DFT results

HSE06 predicts that rhombohedral GeP (#166) has a calculated least direct gap of 1.52 eV, a calculated band gap with spin-orbit coupling of 0.25 eV and a calculated least direct gap with spin-orbit coupling of 1.52 eV. Experiment gives GeP (C2/m) a band gap of 0.9 eV.

r2SCAN predicts that Sr5Pa3O12 (P-62m) has a sizes of spin moments (with spin-orbit coupling, Pa) of 0.20 μB and a net spin moment (with spin-orbit coupling) of 0.85 μB per formula unit.

r2SCAN+rVV10 gives monoclinic AuCaLaSe3 (#11) a nearest neighbours (Au–Se) of 2.65 Å, a nearest neighbours (La–Se) of 2.97 Å and a nearest neighbours (Ca–Se) of 3.00 Å.

r2SCAN+rVV10 gives orthorhombic Bi6Ca5Sn2 (#55) a nearest neighbours (Sn–Bi) of 2.92 Å and a nearest neighbours (Ca–Bi) of 3.24 Å.

r2SCAN+rVV10 predicts that trigonal Cl6HgNpPb (#163) has an electrons per atom (filled shells, Pb 6s) of 2.0, a band centre from the valence band top (filled shells, Pb 6s) of -7.33 eV, an electrons per atom (filled shells, Pb 6p) of 1.2, an electrons per atom (filled shells, Hg 5d) of 10, a band centre from the valence band top (filled shells, Hg 5d) of -4.10 eV and an electrons per atom (filled shells, Np 6d) of 2.1.

r2SCAN predicts that monoclinic Ag2Sn2Sr (#12) has a nearest neighbours (Ag–Sn) of 2.78 Å and a nearest neighbours (Sr–Sn) of 3.57 Å.

r2SCAN+U predicts that monoclinic BaF5V (#15) has an energy above hull of 62 meV/atom and a density of 3.73 g/cm³.

r2SCAN gives cubic BaF12Pd4 (#229) a formation energy of -1.90 eV/atom.

r2SCAN+rVV10 shifted to the HSE06 gap gives triclinic Zn2(BO3)(OH)·H2O (#1) a refractive index at long wavelengths of 1.55, an electronic permittivity of 2.40, a refractive index at 589 nm of 1.56, a birefringence at long wavelengths of 0.073, a birefringence at 589 nm of 0.076 and a Abbe number of 60.

r2SCAN predicts that the 193Ir Mössbauer spectrum of monoclinic Hg3IrK2O6 (#12) has an isomer shift against Ir metal (Ir) of -0.11 mm/s.

r2SCAN+U gives tetragonal Ba2O6WY (#84) a site moments (W) of 0.43 μB.

r2SCAN gives MnPt5Si (P4/mmm) a log moment slope with log volume of 0.33 and a hydrostatic bulk modulus of 222 GPa.

r2SCAN+rVV10 gives orthorhombic AgK2Sb (#63) an electron density of states mass of 0.51 m_e, an effective density of conduction states at 300 K of 9.2e+18 per cm³, a distance to the next conduction band of 0.22 eV, a hole mass of 2.0 m_e, a hole density of states mass of 1.9 m_e and an effective density of valence states at 300 K of 6.7e+19 per cm³.

r2SCAN+rVV10 gives tetragonal Ca2Cl7CsRb2 (#139) a nearest neighbours (Ca–Cl) of 2.66 Å, a nearest neighbours (Rb–Cl) of 3.18 Å and a nearest neighbours (Cs–Cl) of 3.75 Å.

r2SCAN predicts that tetragonal As4BeSn2Zn (#121) has a field gradient Vzz (Be) of 0.045 ×10²¹ V/m², a field gradient's asymmetry (Be) of 0.00, a quadrupole coupling size (Be) of 0.058 MHz, a highest NQR line (Be) of 0.029 MHz, a field gradient Vzz (Zn) of 2.11 ×10²¹ V/m² and a field gradient's asymmetry (Zn) of 0.00.

r2SCAN predicts that rhombohedral Zn7Zr2 (#166) has a mean Bader charge (Zr) of 1.32 e and a mean Bader charge (Zn) of -0.38 e.